r2SCAN predicts that NaCl-type rubidium bromide has a mean atomic volume of 41.8 Å^3/atom. In experiments on it, the volume is 40.65 Å³/atom (diffraction). vdW-DF2 predicts that ScPd (Pm$\bar{3}$m) has a mean atomic volume of 19.3 Å^3/atom. Experimentally, ScPd (Pm-3m) has a volume of 17.69 Å³/atom (diffraction). PET-OMATPES (a learned potential that was trained on r²SCAN), at its own relaxed structure and not DFT's gives Cr5B3 (I4/mcm) a mean atomic volume of 9.0 Å^3/atom. Experimentally, it has a volume of 9.18 Å³/atom (diffraction). revPBE+D3 predicts that B6P (R-3m) has a mean atomic volume of 8.5 Å^3/atom. PBEsol predicts that cubic Laves phase NbCo$_{2}$ has a mean atomic volume of 12.2 Å^3/atom. As measured, it has a volume of 12.95 Å³/atom (diffraction). MS2 gives L12 YPt3 (Pm-3m) a mean atomic volume of 16.8 Å^3/atom. In experiments on it, the volume is 16.93 Å³/atom (diffraction). SCAN predicts that ferroelectric lithium niobate has a mean atomic volume of 10.5 Å^3/atom. As measured, LiNbO3 (R3c) has a volume of 10.62 Å³/atom (diffraction). HSE06 gives alpha-cadmium phosphide a mean atomic volume of 23.9 Å^3/atom. Experimentally, Cd3P2 (Pn-3m) has a volume of 22.25 Å³/atom (diffraction). r2SCAN predicts that NbMn$_{2}$ (P6$_{3}$/mmc) has a mean atomic volume of 14.7 Å^3/atom. r2SCAN gives NbAu2 (P6/mmm) a mean atomic volume of 17.3 Å^3/atom. Experiment gives it a volume of 16.69 Å³/atom (diffraction). r²SCAN+D4 predicts that Tl$_{2}$BiP$_{2}$S$_{7}$ (C2/c) has a mean atomic volume of 25.9 Å^3/atom. Experimentally, Tl2BiP2S7 (C2/c) has a volume of 25.30 Å³/atom (175 K, diffraction). B3LYP gives BiCdO$_{2}$Cl (P2$_{1}$/m) (remark: it relaxed far from the starting structure) a mean atomic volume of 21.6 Å^3/atom. When it is measured, the volume is 18.65 Å³/atom (293 K, diffraction).